First-principles data

With HSE06@PBE, we obtain for silicon(IV) oxide (space group P1) (under biaxial strain of +1% in the (001) plane) a calculated E_g (direct) of 7.457 eV. Experimentally, unstrained SiO2 (P42/mnm) has an optical gap of 8.75 eV (single crystal, 290 K, optical absorption threshold). With CHGNet 0.3.0 (machine-learned potential), we obtain for RuVO4 (space group Cmmm) (under biaxial strain of -1% in the (001) plane) (remark: doubtful: it relaxed to a cell whose proportions differ from the given one's by over 8%) a volume of 10.5 Å³ per atom. Calculations on NiPtGeSi (space group Pm) (under biaxial strain of -1% in the (100) plane) with DFT (PBEsol) yield a DOS near E_F (about ±0.2 eV) of 0.246 states/eV per atom and an average in-plane normal stress (+ tensile, − compressive) of -2.623 GPa. With GW (G₀W₀@PBE), we obtain for AlB2N3 (space group P3m1) a calculated E_gap of 5.06 eV. With SevenNet-0 (machine-learned potential), we obtain for zinc monoxide (biaxially strained by +1.5% in the (0001) plane, cell otherwise fixed) an E_strained − E_unstrained of 5.137 meV atom⁻¹ and an average in-plane normal stress (+ tensile, − compressive) of 4.301 GPa. With PBE+D4, we obtain for caesium antimony iodide (space group P-3m1) a volume of 46.5 Å³ per atom. Experiment gives it a volume of 46.04 Å³/atom (diffraction). With DFT (PBE), we obtain for MnHgPI (space group P3m1) a calculated density of 6.446 g/cm³, an average nearest-neighbor distance of 2.752 angstrom, a unit-cell edge length a of 3.659 angstrom, a c of 9.183 angstrom and a mean bond length between the Hg site and its 4 nearest neighbours of 3.485 angstrom. With DFT (r2SCAN), we obtain for BaPbHf2O6 (space group P4/mmm) (at 10 GPa) an average electron effective mass of 0.80 m₀. With DFT (r2SCAN), we obtain for lanthanum disilicide (space group P4132) (at the lattice parameters of SrSi2) a DOS near E_F (about ±0.4 eV) of 0.713 states/eV per atom, a C11 of -64.14 GPa, a C12 of 130.9 GPa and a C44 of 14.08 GPa. With DFT (r2SCAN), we obtain for La2Na2SbCl5 (space group I4/mmm) (at 8 gigapascals) a calculated E_gap of 0.00 eV. Calculations on ZrHf2Se6 (space group P-3m1) (under biaxial strain of +2.4% in the (0001) plane) with PBE0 yield a calculated E_g (direct) of 2.250 eV. With DFT (PBE), we obtain for Ga3P2Sb (space group P3m1) (on the lattice of Ga3As2Sb) an average nearest-neighbor distance of 2.489 angstrom and a mean bond length between the P site and its 4 nearest neighbours of 2.510 angstrom. With DFT-LDA, we obtain for potassium chlorostannate (space group Fm-3m) (ε_[110] = +2.4%, uniaxial) (remark: doubtful) a harmonic average of the effective mass of holes over crystal directions of 1.116 m₀. With PBE+D3, we obtain for SnK2Te3 (space group Cmce) a calculated E_g (direct) of 0.835 eV. With optB86b-vdW, we obtain for GeGa2Te4 (space group R-3m) (+3% uniaxial strain along [0001]) a calculated E_gap of 0.00 eV. With PET-OMAD-S (machine-learned potential), we obtain for GaInTe2 (space group I4/mcm) (uniaxial strain ∥ [001]: +2.4%, transverse dimensions constant) (remark: without LO-TO splitting) a highest phonon wavenumber at q = 0 (without LO–TO splitting) of 206 cm⁻¹.